{"formula": "AlCu10Pt", "sg": "P-62m", "xc": "SCAN+rVV10", "remark": "doubtful", "refractive index at 589 nm": 1.827}
{"formula": "F7PbSb", "sg": "P-1", "xc": "rVV10", "mean electron effective mass [m_e]": 1.21}
{"formula": "La2Cu2S5", "sg": "P42/m", "xc": "optB88-vdW", "density of states within about 0.4 eV of the Fermi level [states/eV per atom]": 0.316}
{"formula": "davemaoite (calcium metasilicate)", "sg": "Pm-3m", "case": "-3% uniaxial deformation along [001]", "expt.": "unstrained CaSiO3 (P-1): volume 12.18 Å³/atom (diffraction)", "xc": "PBEsol+D3", "volume [Å³/atom]": 9.0}
{"formula": "Se2Te4Ti3", "sg": "P-6m2", "xc": "rVV10", "remark": "without LO-TO splitting", "highest zone-center phonon frequency [cm-1]": 264}
{"formula": "O11Sb4Ta2", "sg": "P-1", "xc": "AK13", "hole mass (harmonic mean over directions) [m_e]": 2.783}
{"formula": "Hg2STe2Zn", "sg": "I-4m2", "xc": "r²SCAN", "remark": "without LO-TO splitting", "highest zone-center phonon frequency [cm-1]": 225}
{"formula": "SeSn3Te2", "sg": "P-3m1", "case": "-1% uniaxial deformation along [0001]", "xc": "PBEsol", "lowest optical phonon at the zone centre (negative if imaginary) [cm⁻¹]": 26.39}